Compound & Space group & System & Method & Result & experiment \\
\hline
Cu2S & C2 & no spin & r²SCAN & mass density 5.40 g/cm^3; cohesive energy E_c 3.75 eV per atom; DOS at E_F 0.01 per eV per atom & Cu2S (phase not stated): density 5.8 g/cm³ (298 K), cohesive energy 3.55 eV per atom (heats of formation) \\
Al2CuPN4 & No. 111 & - & r2SCANh & calculated bandgap energy 3.0 eV & - \\
Cd5Li4Se4S3 & No. 119 & non-spin-polarized & r²SCAN & bulk elastic modulus 48 GPa & - \\
SnIBr & No. 62 & - & r2SCAN+rVV10 & mass density 5.27 g/cm^3; energy above the lowest-energy combination of other phases -12 meV/atom; cohesive energy E_c 2.82 eV per atom & - \\
ReIn6O12 & No. 148 & - & r²SCAN & highest magnetic moment on any atom 0.43 μB; μ_0M_s 0.00 T; energy gain of the FM state over the most stable alternative spin configuration -1 meV per magnetic atom & - \\
W15V2P3 & No. 38 & - & r²SCAN & formation enthalpy -0.2 eV per atom & - \\
monoclinic Cu2GeS3 & - & - & GGA-PBE & total magnetic moment per atom 0.0 μB/atom & - \\
VNaCl3 & No. 62 & - & r2SCAN+U & calculated smallest direct gap 2.88 eV & - \\
ScCrBr6 & P-31c & - & r2SCAN+rVV10 & calculated bandgap energy 2.3 eV & - \\
SnCsPO4 & No. 147 & - & r²SCAN & formation enthalpy -2.1 eV per atom & - \\
NiMgKF6 & No. 131 & - & r2SCAN+U & highest magnetic moment on any atom 2.22 μB; μ_0M_s 0.00 T; energy gain of the FM state over the most stable alternative spin configuration -74 meV per magnetic atom & - \\
NaK2SbF6 & No. 225 & - & HSE & calculated bandgap energy 5.2 eV & - \\
Co2YSr3O8 & No. 38 & - & r²SCAN & mean atomic volume 12 Å3/atom & - \\
Na3TaS4 & P-43n & - & r2SCAN+rVV10 & mean atomic volume 26 Å3/atom & - \\
LuSrAgTe3 & No. 63 & - & r2SCAN+rVV10 & modulus of rigidity 17 GPa; modulus of elasticity 46 GPa & - \\
AgI & P3m1 & - & HSEsol & mean atomic volume 33 Å3/atom & AgI (P6mm): volume 34.45 Å³/atom (diffraction) \\
Co9W2U3B4 & No. 191 & - & r²SCAN & formation enthalpy -0.2 eV per atom & - \\
KCaMoS3 & C2/m & - & r²SCAN & total magnetic moment per atom 0.0 μB/atom & - \\
half-Heusler BiFeNb & No. 216 & - & r²SCAN & formation enthalpy 0.2 eV per atom & - \\
Bi2O2Se & No. 139 & - & HSE & calculated bandgap energy 1.1 eV & - \\
InCuK2P2 & No. 72 & - & HSE & calculated smallest direct gap 1.09 eV & - \\
Bi2GeTe4 & No. 166 & - & r2SCAN+D4 & calculated smallest direct gap 0.94 eV & band gap 0.2 eV (0 K) \\
Ba4KSb3O & No. 140 & - & r2SCAN+rVV10 & calculated bandgap energy 1.3 eV & - \\
Mn6NaGe6 & No. 191 & - & r²SCAN & mass density 6.86 g/cm^3; energy above the lowest-energy combination of other phases 59 meV/atom; cohesive energy E_c 3.48 eV per atom; DOS at E_F 0.28 per eV per atom & - \\